Simulation summary

Calculations on TiZrHfMg₃N₆ (space group C2) with PBEsol yield an average volume per atom of 10.7 Å^3/atom. Calculations on CoSr₃O₆ (space group C2/m) with HSE06 yield a heat of formation of -1.77 eV/atom. Calculations on RhAl3 (space group Cmcm) with PBEsol (remark: without LO-TO splitting) yield a highest Γ-point phonon frequency of 390 cm⁻¹. Calculations on LaCN₂F (space group P2₁/m) with PBEsol yield an average ε∞ of 4.410 and an isotropically averaged refractive index n(λ → ∞) of 2.100. Calculations on BeO (space group Pm-3n) with PBE0 yield a computed minimum direct band gap of 7.818 eV. When BeO (P63mc) is measured, the band gap is 10.6 eV. With LDA, we obtain for SnAuLa (space group P6₃mc) (remark: doubtful: the average over energy may be far from the value at the Fermi level itself, and can even change the other way) a N(E) within ~0.2 eV of EF of 0.268 states/eV per atom. With PBEsol, we obtain for Fe₃MoSi₂ (space group P4/mmm) (uniaxial strain ∥ [001]: -0.8%) an average volume per atom of 10.9 Å^3/atom. With vdW-DF, we obtain for AuNi₄Lu (space group F-43m) a N(E) within ~0.2 eV of EF of 1.080 states/eV per atom. With r2SCAN, we obtain for ordered In₀.₅Al₀.₅P (space group Pmm2) a lattice parameter a of 4.018 Å, a lattice parameter b of 4.018 Å, a c of 17.09 Å, a mass density of 3.679 g/cm^3 and an average nearest-neighbor distance ⟨dNN⟩ of 2.438 Å. Calculations on Cu₂AgSiS₄ (space group I-42m) with HSEsol+SOC yield a computed Eg of 0.00 eV. Calculations on NaLiSe2 (space group P-6m2) with LDA yield a lowest ω_opt(Γ) (< 0 if imaginary) of 76.01 cm⁻¹. With HISS, we obtain for MnSn₂Te₄ (space group C2/m) (remark: doubtful: it relaxed to a cell whose proportions differ from the given one's by over 8%) a computed Eg of 0.72 eV. With optB88-vdW, we obtain for SrHN (space group I4mm) an orientationally averaged effective hole mass (harmonic average) of 0.836 m₀, a GH of 27.54 GPa, a Young's modulus (Voigt–Reuss–Hill average) of 71.73 GPa, an elastic stiffness constant C11 of 130.3 GPa and an elastic stiffness constant C12 of 25.75 GPa. Calculations on epsilon-Fe (+0.75% biaxial strain parallel to (11-20)) with EAM (force field) yield an average volume per atom of 12.3 Å^3/atom. As measured, unstrained Fe (Im-3m) has a volume of 11.77 Å³/atom (300 K, diffraction). Calculations on WBi₂O₆ (space group Aea2) (under an applied pressure of 4 GPa) with HSE06 yield a computed Eg of 2.98 eV. With r2SCAN, we obtain for Ga₂V₂Y (space group I4/mmm) (under an applied pressure of 15 GPa) a dilatation ΔV/V of -10.02 %. With PBEsol, we obtain for AlHgSeI (space group P3m1) (remark: doubtful: it relaxed to a cell whose proportions differ from the given one's by over 8%) a computed Eg of 0.92 eV. With rev-vdW-DF2, we obtain for Ti6PtPd (space group Pm-3) a N(E) within ~0.2 eV of EF of 1.327 states/eV per atom. Calculations on Zr3Mo (space group P4/nmm) with r2SCAN+SOC (remark: doubtful) yield a N(E) within ~0.2 eV of EF of 1.425 states/eV per atom. With rSCAN, we obtain for Sc₃As₂S (space group Immm) (remark: doubtful: the average over energy may be far from the value at the Fermi level itself, and can even change the other way) a N(E) within ~0.2 eV of EF of 0.293 states/eV per atom. Calculations on VSe (space group P6₃/mmc) with PBEsol (remark: not the ground state) yield a total magnetic moment per atom of 1.01 μB/atom. With MACE-MPA-0 (machine-learned potential), we obtain for TiAl₄O₈ (space group C2/m) a GH of 90.48 GPa, a Young's modulus (Voigt–Reuss–Hill average) of 229.8 GPa, an isotropic Poisson ratio (VRH) of 0.270, a longitudinal wave velocity of the polycrystalline aggregate of 9.110 km s⁻¹, a transverse sound velocity vt of the polycrystalline aggregate of 5.114 km s⁻¹ and a Debye temperature from elastic constants of 774.3 K. With PET-MAD-S 1.6 (machine-learned potential), we obtain for ordered LiIn₀.₅Al₀.₅Se₁.₅S₀.₅ (space group Cm) a bulk modulus B of 40 GPa. With r2SCAN, we obtain for CaFe2O4-type In₂SrO₄ (-3% biaxial strain parallel to (010)) (remark: without LO-TO splitting) a highest Γ-point phonon frequency of 635 cm⁻¹. Calculations on Ga₃PdIr₂ (space group P4/mmm) with PBEsol yield a heat of formation of -0.47 eV/atom. With PBEsol, we obtain for AlIrRuHf (space group F-43m) an average volume per atom of 15.1 Å^3/atom. Calculations on RhPtScMg (space group F-43m) with HSE06 yield a heat of formation of -1.13 eV/atom. With HSE06, we obtain for Al4PAs2Sb (space group R3m) (at 1.5 GPa) a computed minimum direct band gap of 1.438 eV. Calculations on ordered Zn₁.₅Cd₀.₅OSe (space group C2) with SevenNet-0 (machine-learned potential) yield a GH of 22.27 GPa, a Young's modulus (Voigt–Reuss–Hill average) of 60.53 GPa, a highest zone-center phonon frequency of the computed cell of 398.8 cm⁻¹, an isotropic Poisson ratio (VRH) of 0.359, a longitudinal wave velocity of the polycrystalline aggregate of 4.262 km s⁻¹ and a transverse sound velocity vt of the polycrystalline aggregate of 1.997 km s⁻¹. Calculations on AlIn₂N₂Sb (space group P3m1) with AM05 yield a heat of formation of -0.12 eV/atom. With r2SCAN, we obtain for Ir₉CdMg₂ (space group Imm2) a computed Eg of 0.00 eV. With r2SCAN+rVV10, we obtain for SnGeSc₂S₅ (space group R3m) an elastic stiffness constant C33 of 22.24 GPa, an elastic stiffness constant C44 of 8.65 GPa and an isotropic Poisson ratio (VRH) of 0.253.